* VSe₂, freestanding sheet, +1.5% in-plane biaxial strain: DFT (PBEsol) (remark: not the ground state) electronic DOS in a window of about ±0.4 eV centered on the Fermi energy 0.612 states/eV per atom, spin polarisation near the Fermi level -1.75 %, largest on-site spin moment 0.449 μ_B
* Ti₈C₅ (R3̄m), neutral C-site vacancy (site 1 of 3), 26-atom supercell: r2SCAN+D3(BJ) electronic DOS in a window of about ±0.4 eV centered on the Fermi energy 0.567 states/eV per atom
* Fe₂CoNi₃ (C2), (100) slab, 6.1 Å thick film: PET-OMat-S (machine-learned potential) γ_surf 2.1 J m-2
* WMoSSe₃ (Pmn2₁): PBE+D3(BJ) calculated bandgap energy 0.8 eV
* VIr3 (I4/mmm), neutral Ir-on-V antisite, 32-atom cell: r2SCAN meta-GGA electronic DOS in a window of about ±0.4 eV centered on the Fermi energy 0.771 states/eV per atom
* Hf2Nb3 (Fmmm), (010) surface, 9.8 Å film: DFT (PBE) average nearest-neighbor distance ⟨dNN⟩ 2.810 angstrom, z_max − z_min of the slab's atomic positions 7.597 angstrom, minimum interatomic distance 2.645 angstrom
* Mo₃InSe₃ (P6₃/m), Ga substituting for In, 1 of 4 replaced: DFT-LDA substitution energy 0.3 eV
* low-cristobalite GaPO₄: HSE06 hybrid DFT calculated bandgap energy 6.5 eV; vs measured: GaPO4 (P3121): band gap 7.1 eV
* SnGeO₄ (Cmmm), (100) slab, 6.5 Å thick film: DFT (PBE) E_vac − E_CBM 6.9 eV
* YSc₄N₅ (C2/m): DFT (PBE) unit cell dimension a 10.79 angstrom, lattice parameter b 3.253 angstrom, c 7.982 angstrom
* MgZn5Te6 (P1), I substituting for Te (site 6 of 6), 1 in 12: DFT (PBEsol) (remark: doubtful) substitution energy 0.9 eV
* PTaC₂ (R3m), (112̄0) slab, 12.1 Å thick film: r2SCAN+SOC (remark: doubtful: it includes the strain energy of another functional's geometry) γ_surf 0.9 J m-2